Simulation summary

Formula & Space group & System & Functional & Result & observed \\
\hline
As2Te3 & - & sheet, -0.8% biaxial strain in its plane & LDA+SOC & EA 4.34 eV & - \\
orthorhombic nickel germanide & #62 & +1% biaxial strain parallel to (001) & MACE-MPA-0 (machine-learned potential) & volume 13.8 A^3/atom & unstrained NiGe (Pnma): volume 13.40 Å³/atom (diffraction) \\
Ca$_{2}$BVO$_{6}$ & #146 & - & PBEsol & enthalpy of formation -2.69 eV/atom & - \\
ordered In$_{0.75}$Ga$_{0.25}$Se$_{0.75}$S$_{0.25}$ & #156 & 2 GPa & PBE+D3(BJ) & volume 25.7 A^3/atom & - \\
CsCl-type cesium fluoride & #221 & - & SevenNet-0 (machine-learned potential) & volume 25.4 A^3/atom & CsF (Fm-3m): volume 27.11 Å³/atom (diffraction) \\
ordered Sn$_{0.5}$Ge$_{0.25}$Si$_{0.25}$O$_{2}$ & #65 & - & PBE & effective mass of electrons 0.22 m_e & - \\
HfMoN$_{2}$ & #187 & - & LDA (VWN) & electronic DOS in a window of about ±0.2 eV centered on the Fermi energy 0.441 states/eV per atom; average Fermi velocity 4.769 10⁵ m/s & - \\
ordered CsSn$_{0.5}$Ge$_{0.5}$Br$_{3}$ & #83 & cell parameters taken from Cs$_{2}$SnGeI$_{6}$ & PBEsol & theoretical minimum direct band gap 0.955 eV & unstrained CsSn0.5Ge0.5Br3 (alloy, Pm-3m): band gap 1.9 eV (diffuse reflectance) \\
ordered In$_{0.125}$Ga$_{0.125}$Al$_{0.75}$N & #6 & -2.4% axial strain in the [010] direction & PBEsol & volume 11.0 A^3/atom & - \\
tungsten diselenide & - & two-dimensional structure & PBE+SOC & valence band maximum below the vacuum level 4.84 eV & - \\
CZTS & #121 & -0.8% axial strain in the [001] direction & PBEsol & volume 19.5 A^3/atom & unstrained Cu2ZnSnS4 (I-4): volume 20.02 Å³/atom (293 K, diffraction) \\
ordered Ga$_{1.5}$Al$_{0.5}$NP & #156 & -2% biaxial strain parallel to (11-20) & PBE & theoretical band-gap energy 0.00 eV & - \\